Calculated properties

With DFT (r2SCAN), we obtain for PbIn2O4 (space group Pnma, no. 62) a theoretical density of 8.74 g/cc, an E_hull (compound itself excluded from the hull) of 51 meV atom⁻¹ and a cohesive energy (E_coh) of 4.32 eV/atom.
With DFT (r2SCAN), we obtain for Sr4TiNb3O12 (space group Im-3m, no. 229) a photon-energy span of the hyperbolic band of 0.00 eV, a smallest principal value of ħω_p of 4.18 eV, an Ep,mid/Ep,max of the three principal plasma energies of 1, a polarization-dependent reflectance difference (633 nm) of 0 points and an average interband ε2 from 800 to 2500 nm of 0.5.
With DFT (r2SCAN), we obtain for VRuIr6 (space group Immm, no. 71) a magnetic moment per atom of 0.0 Bohr magnetons per atom.
With DFT (r2SCAN), we obtain for WSiC2 (space group P63mc, no. 186) a K0 of 293 GPa.
Calculations on MgZnSiO4 (space group Pnma, no. 62) with DD-r2SCANH with spin-orbit coupling yield a DD-r²SCANH direct–fundamental gap difference Eg,dir − Eg of 0.00 eV.
With DFT (r2SCAN), we obtain for In3O (space group R-3m) a volume per atom of 22 A^3/atom.
Calculations on La2Zn17 (space group R-3m) with phonons alone in r2SCAN, at 300 K yield an electron mean free path λ at room temperature (r2SCAN) of 11.6 nm.
Calculations on Zr2Ge (space group I4/mmm, no. 139) with DFT-PBEsol yield a theoretical density of 7.27 g/cc, an E_hull (compound itself excluded from the hull) of 43 meV atom⁻¹ and a DOS at the Fermi level of 0.52 per eV per atom.
With r2SCAN+rVV10, we obtain for Rb4ZnP2 (space group R-3m, no. 166) a shear modulus G of 7 GPa and a Young's modulus (Y) of 20 GPa.
Calculations on AgCdInSiP2S2 (space group P-421m) with DFT (r2SCAN) yield a theoretical density of 4.43 g/cc, an E_hull (compound itself excluded from the hull) of 37 meV atom⁻¹ and a cohesive energy (E_coh) of 3.40 eV/atom.
With DFT (r2SCAN), we obtain for Mg2MnAu3Sb3 (space group I-4m2) a theoretical Eg of 0.0 eV.
With DFT (r2SCAN), we obtain for AgInTe2 (space group I-42d) a volume per atom of 34 A^3/atom. When it is measured, the volume is 33.02 Å³/atom (diffraction).
Calculations on the Rh2InP (111) surface (space group Pmmn, no. 59) with DFT (r2SCAN) yield a work function Φ of 4.3 eV.
Calculations on Ca9Pd (space group Pnma, no. 62) with DFT (r2SCAN) yield a heat of formation of -0.2 eV/atom.
Calculations on CdZnTeSe (space group R3m, no. 160) with r2SCAN with the gap of HSE06, with independent particles yield a largest principal refractive index in the long-wavelength limit of 2.60 and an oscillator energy in the single-oscillator model of refractive index dispersion of 4.9 eV.
Calculations on the (10-11) surface of CoRu3Sb9Te3 (space group R-3) (no spin) with DFT (r2SCAN) (remark: may be polar) yield a surface energy γ of 0.8 J m⁻².
Calculations on tetragonal rutile tin(IV) oxide with G₀W₀@r2SCAN (with r2SCAN's spin-orbit coupling added) yield a theoretical smallest direct gap from G0W0 with spin-orbit coupling of 3.31 eV and a lowest direct bandgap relative to the fundamental bandgap (one-shot GW with spin-orbit interaction) of 0.00 eV.
Calculations on LiTiOF3 (space group Pc, no. 7) with r2SCANh yield a theoretical Eg of 4.7 eV.
With anisotropic Eliashberg theory in r2SCAN, we obtain for Ti4NbC3N2 (space group C2/m, no. 12) a Tc (anisotropic Eliashberg, r2SCAN, any SOC correction included) of 4.2 K.
With DFT (r2SCAN), we obtain for CaThNb2O8 (space group C2, no. 5) a theoretical Eg of 4.2 eV.
With DFT (r2SCAN), we obtain for Al2Ti3Si2O13 (space group P31m, no. 157) a heat of formation of -3.2 eV/atom.
Calculations on lithium tetraiodozincate (Li2ZnI4) (space group Fd-3m, no. 227) with r2SCAN+rVV10 yield a theoretical density of 4.59 g/cc, an E_hull (compound itself excluded from the hull) of 19 meV atom⁻¹ and a cohesive energy (E_coh) of 2.58 eV/atom.
Calculations on CoAl5(BO3)6 (space group P-3, no. 147) with DFT (r2SCAN) yield a theoretical density of 3.83 g/cc, an E_hull (compound itself excluded from the hull) of 13 meV atom⁻¹ and a cohesive energy (E_coh) of 6.48 eV/atom.
Calculations on Zr4CoNi (space group I422, no. 97) with DFT (r2SCAN) yield a theoretical density of 7.33 g/cc, an E_hull (compound itself excluded from the hull) of 32 meV atom⁻¹, a cohesive energy (E_coh) of 5.58 eV/atom and a DOS at the Fermi level of 1.02 per eV per atom.
With r2SCAN+U, we obtain for NiSiTeO6 (space group P312) a theoretical Eg of 3.4 eV.
Calculations on Ta3Ge (space group P42/n) with DFT (r2SCAN) yield a volume per atom of 17 A^3/atom.
Calculations on Ca2FeOsO6 (space group Cmc21, no. 36) with r2SCAN+U yield a theoretical minimum vertical gap between the valence and conduction bands of 1.25 eV. As measured, Ca2FeOsO6 (P21/c) has a band gap of 1.2 eV.
Calculations on the (001) facet of tellurium(IV) oxide (TeO2) (space group P-421m, no. 113) with DFT (r2SCAN) yield a surface energy γ of 0.1 J m⁻².
Calculations on CdGeSe3 (space group C222, no. 21) (wavelength: 470, thickness: 500, diameter: 20, bias: 1.2, gap: HSE06, bands: semilocal) with AMSET (on r2SCAN's bands) yield an electron mobility (μe) in the PD of 145.7 cm²/Vs and a μh (photodiode) of 11.3 cm²/Vs.
Calculations on Fe3Co2NiSi2 (space group P-4m2, no. 115) with DFT (r2SCAN) yield a volume per atom of 11 A^3/atom.
Calculations on ZrCo2H4 (space group Fd-3m) with DFT (r2SCAN) yield a heat of formation of -0.1 eV/atom.
Calculations on Na2GdYSe4 (space group R-3m, no. 166) with DFT (r2SCAN) yield a K0 of 41 GPa.